DFT results

formula  space group  system  method  remark  result  expt.
monoclinic Ni8Ge5Si3  Pm, no. 6  +3% shear deformation between [100] and [010]  GGA-PBE  -  density of states within about 0.4 eV of the Fermi level 0.315 states/eV per atom; energy relative to the unstrained cell 4.116 meV/atom; shear stress 3.308 GPa  -
LaB12Sn  P4/mmm  -  MACE-MPA-0 (machine-learned potential)  -  energy of formation -0.22 eV per atom  -
delafossite AgTaN2  R-3m  -  GGA-PBE  -  mean electron mass 0.35 electron masses  -
orthorhombic ZrNbSiGe  Pmmm, no. 47  -  GGA-PBEsol  -  density of states within about 0.2 eV of the Fermi level 0.495 states/eV per atom  -
rock-salt ScN  Fm-3m  -3% biaxial strain in the (001) plane, other dimensions held  GGA-PBEsol  -  mean distance to the nearest neighbour 2.169 Å; shortest distance from Sc to its first shell of neighbours 2.169 Å; longest distance from Sc to its first shell of neighbours 2.236 Å  -
3R-WS2  R3m  +2% biaxial strain in the (10-10) plane  PBE+D3(BJ)  -  energy relative to the unstrained cell 6.446 meV/atom; mean in-plane stress, positive in tension 2.819 GPa  -
tetragonal Li2Mg3As2Se  P4/mmm, no. 123  -  PET-OMAD-S (machine-learned potential)  -  bulk modulus 52 GPa  -
BaBi2Te4  -  atomically thin sheet, at the lattice parameters of PbBi2Te4  r²SCAN  -  electron affinity 4.30 eV  -
monoclinic AuCu5Sn4Bi2  Cm, no. 8  -2.25% (001) biaxial strain  PET-OMAD-S (machine-learned potential)  -  volume 19.4 Å³ per atom  -
alpha-cristobalite silica  -  -  GGA-PBE  -  density 2.174 g/cm³; mean distance to the nearest neighbour 1.625 Å; lattice constant a 5.084 Å; lattice constant c 7.101 Å; shortest distance from Si to another atom 1.625 Å  density 2.26 g/cm³ (cristobalite, X-ray density, phase in fly ash sintered at 1200 C, X-ray diffraction), a = 4.957, c = 6.89 Å (α-cristobalite)
β-SnF2  P212121  -  GGA-PBE  -  volume 19.3 Å³ per atom  volume 18.11 Å³/atom (diffraction)
trigonal CuSbCl2I2  P3m1, no. 156  pressure: 3 GPa  PBE+D3(BJ)  -  lattice constant a 4.005 Å; density 5.551 g/cm³; mean distance to the nearest neighbour 2.758 Å; change in volume -8.625 %  -
cubic V6OsGe  Pm-3, no. 200  -  MACE-MPA-0 (machine-learned potential)  -  volume 13.4 Å³ per atom  -
tetragonal Ba2TiSnO6  P4/mmm, no. 123  -0.75% (110) biaxial strain  GGA-PBEsol  -  strain normal to the (110) plane 0.460 %  -
MnFeNi6  P4/mmm  -  GGA-PBE  -  density of states within about 0.2 eV of the Fermi level 0.718 states/eV per atom; spin polarisation near the Fermi level -35.30 %; largest spin moment on one atom 3.184 μB  -
cubic LaPb3  Pm-3m, no. 221  -  GGA-PBE  -  volume 30.8 Å³ per atom  volume 29.52 Å³/atom (diffraction)
Mg3CdO4  Pm-3m  -  MACE-MPA-0 (machine-learned potential)  -  bulk modulus 141 GPa  -
trigonal Bi5AsSe3Te3  P3m1, no. 156  +2% (0001) biaxial strain  PBE+D3(BJ)  -  volume 30.2 Å³ per atom  -
L12 Ni3Mn  -  -  GGA-PBEsol  -  net moment 1.15 μB per atom  saturation moment per atom 1.1 μB (Cu3Au type, 0 K, ordered)
monoclinic silicon diselenide  C2, no. 5  -  HSE06@PBE  -  calculated smallest direct gap 2.519 eV  -
tetragonal Pb2CdSn2Te5  P4mm, no. 99  -  GGA-PBEsol  -  calculated band gap 0.00 eV  -
monoclinic In3TeSeS  Cm, no. 8  +2% (100) biaxial strain  PBE+D3  -  calculated smallest direct gap 0.389 eV  -
tetragonal Bi2FeAlO6  P4/mmm, no. 123  pressure: 6 GPa  GGA-PBE  doubtful  net moment 0.25 μB per atom  -
monoclinic FeV2O3F6  C2, no. 5  -  r²SCAN  -  net moment 0.33 μB per atom  -